r²SCAN gives iron substituting for copper (Fe$_\text{Cu}$) in CoCu$_2$ (I4/mmm) (25% Fe substitution) a density of states within about 0.4 eV of the Fermi level of 0.612 states/eV per atom, a spin polarisation near the Fermi level of -57.75 %, a net spin moment of the cell of 6.497 μB and a largest spin moment on one atom of 2.972 μB.
EAM (force field) predicts that the (010) surface of AlCu (P21/m) (10.0 Å film) has a surface energy of 1.27 J/m2.
r²SCAN predicts that CaMgIn (Pnma) has a density of states within about 0.4 eV of the Fermi level of 0.567 states/eV per atom.
HSE gives CoPt$_2$Cu(11-20) surface (R3m) (film 6.7 angstroms in thickness) (remark: doubtful: it includes the strain energy of another functional's geometry) a surface energy of 1.78 J/m2.
HSEsol gives Ge$_2$Si$_3$(1 1 0) surface (C2/c) (film thickness: 4.7 Å, termination: H) a theoretical smallest direct gap of 3.690 eV.
MS-PBEl predicts that VW$_4$Si$_3$(1 0 0) surface (I4/mcm) (film 9.6 angstroms in thickness) has a work function of 4.65 eV.
r²SCAN gives aluminum substituting for cadmium (Al$_\text{Cd}$) (site 2 of 2) in Mg$_2$Cd$_3$S$_5$ (R-3m) (1 out of 9) (remark: doubtful) a substitution energy of 0.10 eV.
HSE gives RbNaPb2Sb2 (Cm) a theoretical band gap of 0.40 eV.
EAM (force field) predicts that FeCo4Pd5 (Pmmm) has a bulk modulus of 190 GPa.
rev-vdW-DF2 gives a neutral magnesium vacancy (V$_\text{Mg}$) (next to 3 Ir, 7 Mg and 4 Pd) in Mg$_6$IrPd$_2$ (P-3m1) (cell size N$_{atoms}$ = 36) a density of states within about 0.4 eV of the Fermi level of 0.344 states/eV per atom.
PET-MAD-S 1.6 (machine-learned potential) predicts that Hf4C2SbAs (P-6m2) has a bulk modulus of 151 GPa.
PET-OMat-S (machine-learned potential) gives EuIn$_2$ (Imma) a volume of 28.8 Å³/atom. As measured, EuIn2 (P63/mmc) has a volume of 28.11 Å³/atom (diffraction).
SevenNet-l3i5 (machine-learned potential) predicts that D022 TaNi3 (I4/mmm) has a formation energy of -0.38 eV/atom.
GAM gives Cs$_2$NbSeCl$_5$(1 0 0) surface (I4mm) (film 10.9 angstroms in thickness) an electron affinity of 4.62 eV.
r2SCAN+SOC predicts that a neutral Au vacancy (8-fold site) in MgAu6 (P4/mmm) (28-atom cell, Mg-rich) (remark: doubtful: it includes the strain energy of another functional's geometry) has a formation energy of 0.69 eV.
HSE predicts that the (11-20) surface of Ge2Si7C (R3m) (5.6 Å film) has a work function of 5.12 eV.
GGA-PBEsol gives niobium substituting for tantalum (Nb$_\text{Ta}$) (site 4 of 4) in Ta$_4$Cr$_2$C$_3$ (P3m1) (1 out of 16) a substitution energy of 0.17 eV.
GGA-PBEsol gives lanthanum substituting for strontium (La$_\text{Sr}$) in SrMg$_2$InSn (I4mm) (1 out of 9) a density of states within about 0.4 eV of the Fermi level of 0.331 states/eV per atom.
GGA-PBEsol gives a neutral magnesium vacancy (V$_\text{Mg}$) (6-fold site) in Mg$_2$Ge$_3$O$_8$ (P6$_3$mc) (cell size N$_{atoms}$ = 26) a net spin moment of the cell of 2 μB and a largest spin moment on one atom of 0.323 μB.
optB86b-vdW predicts that gallium substituting for boron (Ga$_\text{B}$) in MnB$_2$ (P6/mmm) (1 out of 16) (remark: doubtful: it includes the strain energy of another functional's geometry) has a substitution energy of 3.25 eV.
r²SCAN predicts that CaCu$_2$GaGe(0 1 0) surface (Imm2) (film 12.2 angstroms in thickness) has a work function of 3.70 eV.
GGA-PBEsol predicts that Ge substituting for As (site 1 of 4) in CdIn4As4Se (R3m) (1 in 16) (remark: doubtful: the moment doesn't fit the electron count, so bands are partly filled on this k-mesh) has a net spin moment of the cell of 0.630 μB and a largest spin moment on one atom of 0.122 μB.
HSE predicts that MgCd$_4$S$_5$ (I-4m2) has a theoretical smallest direct gap of 2.430 eV.
r²SCAN gives silver substituting for bismuth (Ag$_\text{Bi}$) in Sc$_4$ZrNi$_2$Bi (Fmmm) (1 out of 4) a density of states within about 0.4 eV of the Fermi level of 0.960 states/eV per atom.